PET-OMat-S (machine-learned potential) gives tetragonal Nb3Pd2 (#139) (biaxially strained by +3% in the (001) plane, cell otherwise fixed) a wavenumber of the lowest-lying optical phonon at the Brillouin zone centre (negative if imaginary) of 62.23 cm^-1.
PET-OMAD-S (machine-learned potential) gives monoclinic BiTaO4 (#5) a V/N of 15.3 A^3/atom. In the lab, BiTaO4 (Pnna) shows a volume of 13.72 Å³/atom (diffraction).
DFT-PBEsol predicts that monoclinic BaPtO3 (#12) has an ε∞ (isotropic average) of 5.164 and a long-wavelength refractive index n∞ averaged over polarisation directions of 2.272.
DFT-PBEsol gives tetragonal NbRu2Pt (#123) a bulk elastic modulus of 300 GPa.
AM05 predicts that tetragonal Zr2CO (#123) has a V/N of 12.2 A^3/atom.
PBE0 gives monoclinic AuAsS2 (#6) a theoretical direct band gap of 1.906 eV.
TPSSh predicts that tetragonal ordered NaIn0.5Ga0.5S2 (#121) has a theoretical direct band gap of 2.598 eV.
hybrid DFT (HSE06) predicts that zinc blende CdO (under 9 GPa pressure) has a theoretical direct band gap of 1.006 eV. In the lab, CdO (Fm-3m) at ambient pressure shows a smallest direct gap of 2.3 eV (approximate).
DFT (r2SCAN) predicts that CsAuS (Cmcm) has a V/N of 34.0 A^3/atom.
OFR2 gives rhombohedral Ti2Se3 (#167) ((0001) biaxial strain, ε = -0.5%) a mean density of states in a window of roughly ±0.2 eV centred on EF of 0.741 states/eV per atom, a strain energy per atom of 0.507 meV atom⁻¹ and an average in-plane normal stress (+ tensile, − compressive) of -0.601 GPa.
DFT (r2SCAN) predicts that HfPt2S4Se2 (P-3m1) has a theoretical Eg of 0.87 eV.
hybrid DFT (HSE06) predicts that orthorhombic NiAl (#59) has a mean density of states in a window of roughly ±0.2 eV centred on EF of 0.322 states/eV per atom and an average band velocity magnitude at EF of 7.653 10⁵ m/s.
TM predicts that triclinic CuAgAl2Se2Te2 (#1) has a ΔHf of -0.36 eV per atom.
DFT (r2SCAN) predicts that inverse perovskite Sr3SnO ((001) biaxial strain, ε = +2.4%) has a V/N of 28.2 A^3/atom.
MACE-MPA-0 (machine-learned potential) gives Co4HfNbSi4 (Cmmm) a wavenumber of the lowest-lying optical phonon at the Brillouin zone centre (negative if imaginary) of 80.49 cm^-1.
optB86b-vdW gives tetragonal VWCo2Sb2 (#115) a ΔHf of 0.09 eV per atom.
DFT (r2SCAN) gives RuB (P-6m2) a Debye temperature from elastic constants of 700.7 K.
DFT-PBEsol predicts that tetragonal AgAsN2 (#122) has a V/N of 12.7 A^3/atom.
MACE-MPA-0 (machine-learned potential) predicts that Zr4AuAlN2 (P-6m2) has a V/N of 16.6 A^3/atom.
DFT-PBEsol predicts that monoclinic SrPtP2 (#10) (fixed SrPtAs2 cell) has a mean NN distance of 2.551 angstrom and an average of the 3 shortest interatomic distances from the P site of 2.418 angstrom.
DFT-PBEsol predicts that Zr8AlGa (P4/m) has a ΔHf of -0.21 eV per atom.
RS-DDH gives Cu3Al3SiSe8 (P-4) a theoretical direct band gap of 2.598 eV.
hybrid DFT (HSE06) predicts that rhombohedral Sc2PbSnO6 (#146) has a theoretical direct band gap of 3.578 eV.
PET-MAD-S 1.6+D3(BJ) (machine-learned potential) gives tetragonal ordered Mg0.25Hg0.75Se (#121) a wavenumber of the lowest-lying optical phonon at the Brillouin zone centre (negative if imaginary) of 18.44 cm^-1.
PET-OMAD-S (machine-learned potential) predicts that Pb3ZnSSe3 (Amm2) has a V/N of 26.9 A^3/atom.
DFT-PBEsol gives monoclinic ordered BeZn2SeTe0.5S1.5 (#8) an ε∞ (isotropic average) of 6.665 and a long-wavelength refractive index n∞ averaged over polarisation directions of 2.582.
PET-OMAD-S (machine-learned potential) gives tetragonal BeHg3S4 (#121) ((001) biaxial strain, ε = +0.5%) a V/N of 21.9 A^3/atom.
PET-MAD-S 1.6 (machine-learned potential) predicts that tetragonal CuScTe2 (#122) has a V/N of 30.3 A^3/atom.
hybrid DFT (HSE06) gives In3AlP2Sb2 (Cmm2) (on the lattice of In3AlP2As2) a theoretical direct band gap of 1.083 eV.
vdW-DF-cx predicts that tetragonal Al2Se2Te (#109) has a ΔHf of -0.74 eV per atom.
PET-OMat-S (machine-learned potential) predicts that monoclinic BaSeI (#12) has a V/N of 41.4 A^3/atom.
DFT (r2SCAN) predicts that cubic SrTeF6 (#225) has a V/N of 22.6 A^3/atom.